Computed values

SnPtSe4 (space group P-3m1), P substituting for Se (P_Se) (next to 3 Pt), doped with 25% phosphorus / PBE+D3(BJ) / length of lattice vector a 3.808 Å / unit-cell edge length c 10.16 Å / mean dopant–neighbour distance over the 3 closest atoms 2.399 Å / change in cell volume per atom -5.654 %
ordered Ge0.75Si0.25O2 (space group C2/m), Al substituting for Si (Al_Si), 1 out of 4 / DFT (r2SCAN) / length of lattice vector a 8.732 Å / lattice constant b 5.662 Å / unit-cell edge length c 4.369 Å / mean dopant–neighbour distance over the 6 closest atoms 1.883 Å / change in cell volume per atom 1.034 %
Li3OCl (space group Pm-3m), F substituting for O, 1 in 8 / DFT (r2SCAN) / length of lattice vector a 3.874 Å / mean dopant–neighbour distance over the 6 closest atoms 2.040 Å / change in cell volume per atom 2.783 %
ordered Hf0.5Zr0.5C (space group R-3m) / DFT-PBEsol / length of lattice vector a 3.280 Å / unit-cell edge length c 16.07 Å / ρ 9.778 g/cm³ / mean nearest-neighbor separation 2.314 Å / shortest interatomic contact 2.308 Å
Cs2NbF6 (space group P-3m1) / DFT-PBE / length of lattice vector a 6.447 Å / unit-cell edge length c 5.150 Å; vs expt.: a = 6.366, c = 5.001 Å (293 K, diffraction)
alpha-trisilicon tetranitride (space group P31c), C substituting for N (C_N) (site 4 of 4), 1 out of 16 / DFT-PBEsol / length of lattice vector a 7.812 Å / unit-cell edge length c 5.639 Å / mean dopant–neighbour distance over the 3 closest atoms 1.813 Å / change in cell volume per atom 1.016 %
CdHgZnTe3 (space group Imm2) / DFT-PBEsol / length of lattice vector a 4.488 Å / lattice constant b 4.496 Å / unit-cell edge length c 19.16 Å / ρ 6.537 g/cm³ / mean nearest-neighbor separation 2.731 Å / shortest interatomic contact 2.658 Å
ordered In0.5Ga0.5As0.25Sb0.75 (space group R3m), Si substituting for In (Si_In) (site 2 of 2), 1 out of 8 / DFT (r2SCAN) / length of lattice vector a 4.409 Å / unit-cell edge length c 43.06 Å / mean dopant–neighbour distance over the 4 closest atoms 2.633 Å / change in cell volume per atom -0.906 %
CoNiAl2 (space group P2_1) / DFT-PBE / length of lattice vector a 4.618 Å / lattice constant b 4.612 Å / unit-cell edge length c 4.623 Å / ρ 5.788 g/cm³ / mean nearest-neighbor separation 2.405 Å / angle between the a and c axes of the conventional cell 90.23 °
ordered Ga0.5Al0.5Sb (space group Cm), -1% biaxial strain in the (11-20) plane / DFT-PBEsol / length of lattice vector a 7.423 Å / lattice constant b 4.358 Å / unit-cell edge length c 7.060 Å
15R-zinc monosulfide / DFT-PBE / length of lattice vector a 3.849 Å / unit-cell edge length c 47.22 Å / ρ 4.007 g/cm³ / mean nearest-neighbor separation 2.357 Å / shortest interatomic contact 2.357 Å; vs expt.: a = 3.82, c = 46.8 Å (15R, hexagonal axes); ZnS (α, P63mc): density 4.087 g/cm³
Th2GaH4 (space group I4/mcm) / DFT (r2SCAN) / length of lattice vector a 7.554 Å / unit-cell edge length c 6.525 Å
ordered SnSi1.5Ge1.5C (space group Cm) / DFT-PBEsol / length of lattice vector a 6.444 Å / lattice constant b 3.720 Å / unit-cell edge length c 15.94 Å
Ti4C3N (space group R-3m), Cl substituting for N (Cl_N), 1 out of 4 / DFT-PBE / length of lattice vector a 3.091 Å / unit-cell edge length c 30.17 Å / mean dopant–neighbour distance over the 6 closest atoms 2.383 Å / change in cell volume per atom 3.768 %
TiTaSi2 (space group Immm) / DFT-PBE / length of lattice vector a 3.575 Å / lattice constant b 4.537 Å / unit-cell edge length c 7.533 Å
TiIr2NbO8 (space group Cmmm), F substituting for O (F_O) (next to 2 Ir and 1 Ti), 1 out of 16 / DFT (r2SCAN) / length of lattice vector a 6.567 Å / lattice constant b 6.532 Å / unit-cell edge length c 6.229 Å / mean dopant–neighbour distance over the 3 closest atoms 2.109 Å / change in cell volume per atom 1.054 %